r2SCANh run on YSc2N3 (P-3m1) finished: calculated minimum vertical gap between the valence and conduction bands = 1.71 eV, ρ = 4.93 g cm⁻³, E_compound − E_competing phases = 56 meV atom⁻¹
HSE06 run on BeLiRbTe₂ (#67) finished: calculated minimum vertical gap between the valence and conduction bands = 3.24 eV
HSE06 run on Bi₂Sr₂O₂Se₃ (#12) finished: calculated minimum vertical gap between the valence and conduction bands = 1.73 eV
HSE06 run on YAsTe (#62) finished: calculated minimum vertical gap between the valence and conduction bands = 0.60 eV
HSE06 run on TlAgCd2Se4 (Cm) finished: calculated minimum vertical gap between the valence and conduction bands = 0.08 eV
HSE06 run on CuSeCN (#160) finished: calculated minimum vertical gap between the valence and conduction bands = 3.25 eV, calculated band gap including spin-orbit coupling = 3.02 eV, ρ = 3.41 g cm⁻³, E_compound − E_competing phases = 328 meV atom⁻¹
HSE06 run on HgCu₂SiS₄ (#121) finished: calculated minimum vertical gap between the valence and conduction bands = 1.65 eV, ρ = 5.15 g cm⁻³, E_compound − E_competing phases = -29 meV atom⁻¹; vs observed: HgCu2SiS4 (wurtz-stannite, Pmn21): density 5.218 g/cm³ (300 K, X-ray)
HSE06 run on scheelite-type MoCaO₄ finished: calculated minimum vertical gap between the valence and conduction bands = 4.87 eV; vs observed: band gap 3.79 eV (tetragonal scheelite, powder, UV-vis diffuse reflectance)
HSE06 run on Ba5Bi2O2 (Ima2) finished: calculated minimum vertical gap between the valence and conduction bands = 1.54 eV
HSE06 run on Zn₂HgTe₃ (#44) finished: calculated minimum vertical gap between the valence and conduction bands = 1.31 eV
HSEsol run on HgAg₂SiTe₄ (#82) finished: calculated minimum vertical gap between the valence and conduction bands = 1.16 eV, calculated band gap including spin-orbit coupling = 0.89 eV, ρ = 6.50 g cm⁻³, E_compound − E_competing phases = -13 meV atom⁻¹
HSE06 run on Be₄Te₃Se (#121) finished: calculated minimum vertical gap between the valence and conduction bands = 2.73 eV, ρ = 4.94 g cm⁻³, E_compound − E_competing phases = 22 meV atom⁻¹
HSE06 run on HfO2 (Pbcn) finished: calculated minimum vertical gap between the valence and conduction bands = 6.47 eV; vs observed: HfO2 (phase not stated): smallest direct gap 5.9 eV
HSE06 run on Cd4Se3S (Pmn21) finished: calculated minimum vertical gap between the valence and conduction bands = 1.72 eV
HSE06 run on AlMg₂AgS₄ (#121) finished: calculated minimum vertical gap between the valence and conduction bands = 3.78 eV
HSE06 run on MgTa2O6 (Pbcn) finished: calculated minimum vertical gap between the valence and conduction bands = 5.94 eV, ρ = 7.83 g cm⁻³, E_compound − E_competing phases = -39 meV atom⁻¹; vs observed: MgTa2O6 (P42/mnm): band gap 4.28 eV (absorption edge in optical transmission)
r2SCAN run on Ba2GeSi3O10 (P21) finished: calculated minimum vertical gap between the valence and conduction bands = 5.06 eV
HSE06+D3 run on kesterite SnZnCuAgSe₄ finished: calculated minimum vertical gap between the valence and conduction bands = 0.94 eV, calculated band gap including spin-orbit coupling = 0.87 eV, ρ = 5.85 g cm⁻³, E_compound − E_competing phases = 15 meV atom⁻¹; vs observed: SnZnCuAgSe4 (alloy, I-4): band gap 1.12 eV (film)
HSE06 run on BiHoO₃ (#161) (remark: 4f levels left out) finished: calculated minimum vertical gap between the valence and conduction bands = 4.51 eV, calculated band gap including spin-orbit coupling = 3.90 eV
r2SCANh run on stannite ZnCu₂SiS₄ finished: calculated minimum vertical gap between the valence and conduction bands = 2.41 eV, ρ = 4.04 g cm⁻³, E_compound − E_competing phases = 6 meV atom⁻¹; vs observed: ZnCu2SiS4 (wurtz-stannite, Pmn21): smallest direct gap 3.32 eV (300 K); ZnCu2SiS4 (α, orthorhombic): density 3.964 g/cm³ (X-ray density)
HSE06+D3 run on Ga4GeAs2Te (I-42m) finished: calculated minimum vertical gap between the valence and conduction bands = 1.11 eV, calculated band gap including spin-orbit coupling = 0.95 eV, ρ = 5.50 g cm⁻³, E_compound − E_competing phases = 16 meV atom⁻¹
HSE06 run on SnZr₃O₈ (#1) finished: calculated minimum vertical gap between the valence and conduction bands = 5.14 eV, calculated band gap including spin-orbit coupling = 5.12 eV
r2SCAN+U run on Cu₅Se₄O₁₂Cl₂ (#14) finished: calculated minimum vertical gap between the valence and conduction bands = 1.83 eV
HSE06 run on Ta₂Ca₄O₉ (#165) finished: calculated minimum vertical gap between the valence and conduction bands = 6.31 eV, calculated band gap including spin-orbit coupling = 6.27 eV, ρ = 5.47 g cm⁻³, E_compound − E_competing phases = -33 meV atom⁻¹
HSE06 run on Ga3O3N (R-3m) finished: calculated minimum vertical gap between the valence and conduction bands = 3.47 eV, calculated band gap including spin-orbit coupling = 3.47 eV
HSE06 run on MgZn2Se3 (Imm2) finished: calculated minimum vertical gap between the valence and conduction bands = 2.82 eV
HSEsol run on GaGeBr (Cmcm) finished: calculated minimum vertical gap between the valence and conduction bands = 0.94 eV, ρ = 4.51 g cm⁻³, E_compound − E_competing phases = -7 meV atom⁻¹
HSE06 run on Hf₃Ba₄O₁₀ (#139) finished: calculated minimum vertical gap between the valence and conduction bands = 5.31 eV
HSE06 run on zinc-blende BePo (F-43m) finished: calculated minimum vertical gap between the valence and conduction bands = 2.53 eV
HSE06 run on Zn3BeO4 (I-42m) finished: calculated minimum vertical gap between the valence and conduction bands = 3.39 eV
r2SCANh run on BeCdSe₂ (#33) finished: calculated minimum vertical gap between the valence and conduction bands = 2.95 eV, ρ = 5.24 g cm⁻³, E_compound − E_competing phases = 27 meV atom⁻¹
HSE06 run on Sm2Sn2O7 (Fd-3m) (remark: 4f levels left out) finished: calculated minimum vertical gap between the valence and conduction bands = 4.50 eV